First-principles data

CrSeI in P21/m, sheet, 2 layers; r²SCAN+rVV10; average nearest-neighbor distance 2.581 Å; vertical height h between the lowest and highest atoms 9.784 Å; avg. interlayer spacing 6.523 Å
HfZr5FeNi in Fmm2; DFT-r2SCAN; magnetic moment per atom 0.1 μB/atom
CeRuSn in C2/m, (010) surface, d_slab = 9.5 Å; DFT-r2SCAN; electronic density of states near the Fermi level (within about 0.2 eV) 0.972 states/eV per atom
SnGaF5 in C2/c, Bi on the Sn site, 25% Bi substitution; DFT-HSE06; calculated largest E_g near the Fermi energy 2.134 eV; calculated energy of the lowest unoccupied state relative to the highest occupied state 1.440 eV; net μ_spin per cell 1 μB; largest atomic spin magnetic moment 0.178 μB
InGa3AsSb3 in Pmm2, neutral As-on-Sb antisite (site 3 of 3), 32-atom cell, from the pure elements; rev-vdW-DF2 (remark: doubtful: it includes the strain energy of another functional's geometry); ΔE_f -0.3 eV
UNI in P4/nmm; rVV10; mean atomic volume 24 Å³ per atom; vs expt.: volume 24.43 Å³/atom (diffraction)
Na4NiPdCr2F14 in C2/m; LDA+U (remark: doubtful: a missing or small moment may come from starting with too little spin, or none); magnetic moment per atom 0.3 μB/atom
Pd4AgSn, (100) film, about 8 Å thick (on the ordered crystal's own axes); TM; electronic density of states near the Fermi level (within about 0.2 eV) 0.484 states/eV per atom
LiBi3O4At2 in Amm2, (110) surface, d_slab = 4.0 Å; r²SCAN+D3(BJ); conduction band minimum below the vacuum level 3.1 eV
Ag2PbBr4 in C2/m, (110) surface, d_slab = 8.5 Å; HSE03; calculated energy gap 3.7 eV
LaZnAl2Si in I4mm, Sr substituting for La, 1 in 9; mBEEF (remark: doubtful: it includes the strain energy of another functional's geometry); substitutional energy 0.8 eV
RaPo in Fm-3m, (001) surface, 14.6 Å film; DFT-HSE06; calculated energy gap 2.3 eV
CaP3, (110) film, about 11 Å thick, with antimony in place of the outermost phosphorus; rMS-RPBEl; work function φ 4.2 eV
Cr2Co3Ir3 in Fmmm; MACE-MPA-0 (machine-learned potential); G_H 165.7 GPa; E_Hill 405.6 GPa; highest zone-center phonon frequency of the computed cell 252.4 cm^-1; Voigt-Reuss-Hill Poisson ratio ν_VRH 0.224; speed of sound (longitudinal, polycrystalline) 5.750 km s⁻¹; polycrystalline transverse sound velocity 3.429 km s⁻¹
LaHfRh2 in P4/mmm, neutral Rh vacancy, 32-atom simulation cell, with respect to the elemental phases; PET-OMat-S (machine-learned potential); ΔE_f 1.9 eV
Ba4NiO6 in R-3c, neutral Ni self-interstitial, 44-atom host supercell; LDA+U; net μ_spin per cell 4 μB; largest atomic spin magnetic moment 1.501 μB
TiNiAl6 in C2/m, (010) surface, d_slab = 9.8 Å; rVV10 (remark: doubtful: it includes the strain energy of another functional's geometry); surface energy γ 1.4 J/m²
Ce2Mn3FeGe4 in C222; DFT-PBEsol (remark: doubtful); electronic density of states near the Fermi level (within about 0.4 eV) 2.188 states/eV per atom; degree of spin polarisation around E_F -10.31 %
Mg2HgS3 in Fdd2; DFT-HSE06 (remark: doubtful: it includes the strain energy of another functional's geometry); ΔH_f -1.1 eV/atom
LiRh4GaO8 in F-43m, neutral Rh antisite on the Ga site, 56-atom host supercell; DFT-r2SCAN; net μ_spin per cell 2 μB; largest atomic spin magnetic moment 1.661 μB
Ca2Y3LuO8 in Cm; DFT-r2SCAN; electron effective mass 0.79 m_e
LiH2OCl in Pmma, P substituting for O, 1 in 8; PBEsol+D3(BJ) (remark: doubtful: it includes the strain energy of another functional's geometry); substitutional energy 6.2 eV
InGa7TeSe7 in P1, neutral Se vacancy (site 5 of 7), 32-atom simulation cell, with respect to the elemental phases; r²SCAN+D3(BJ) (remark: doubtful: it includes the strain energy of another functional's geometry); ΔE_f 3.5 eV
AgSe2O5 in P-1, neutral Se vacancy (site 2 of 2), 32-atom host supercell; PBEsol+D3(BJ); calculated largest E_g near the Fermi energy 1.657 eV; calculated energy of the lowest unoccupied state relative to the highest occupied state 0.000 eV